When Cl at the S position (Cl_S) in stannite-type Cu2ZnGeS4 (5% Cl) is calculated with DFT (r2SCAN), the calculated largest Eg near the Fermi energy is 0.352 eV and the calculated energy gap between occupied and unoccupied states is 0.331 eV. As measured, undoped Cu2ZnGeS4 (stannite, I-42m) has a band gap of 2.25 eV (300 K, direct).
We ran hybrid DFT (HSE06) on hexagonal Hf3Ti2Sb3 [P63/mcm, #193] and found that its average DOS within approximately ±0.4 eV of the Fermi level is 0.625 states/eV per atom.
When KIn2F7 [Cmmm] is calculated with DFT (r2SCAN), the volume per atom is 15.1 Å³/atom. Measurements on KIn2F7 (P21/m) find a volume of 14.44 Å³/atom (diffraction).
When Zn at the Ga position (Zn_Ga) (next to 6 Ga, 1 Pd and 7 Ru) in monoclinic Ru5PdGa6 [C2/m, #12] (1 in 12) is calculated with DFT (PBEsol), the substitution energy is 0.77 eV.
When LiBaSr3Bi3O12 [R-3m] is calculated with hybrid DFT (HSE06) (remark: doubtful), the reciprocal of the direction-averaged inverse hole effective mass is 1.309 m₀.
We ran PBEsol+DMFT on the (1 0 0) facet of monoclinic Fe5Co4Ge [C2/m, #12] (5.7 Å film) and found that its calculated electronic band gap is 0.00 eV.
We ran r²SCAN+D3(BJ)-ATM on a neutral In-on-P antisite (In_P) (site 3 of 4) in triclinic In6GaP4As3 [P1, #1] (28-atom cell) (remark: doubtful) and found that its net magnetic moment of the simulation cell (spin only) is 0.142 Bohr magnetons and its maximum site-projected spin moment is 0.021 Bohr magnetons.
We ran r²SCAN+D3(BJ) on monoclinic BaSrAgB2S6 [Cm, #8] and found that its average DOS within approximately ±0.4 eV of the Fermi level is 0.130 states/eV per atom.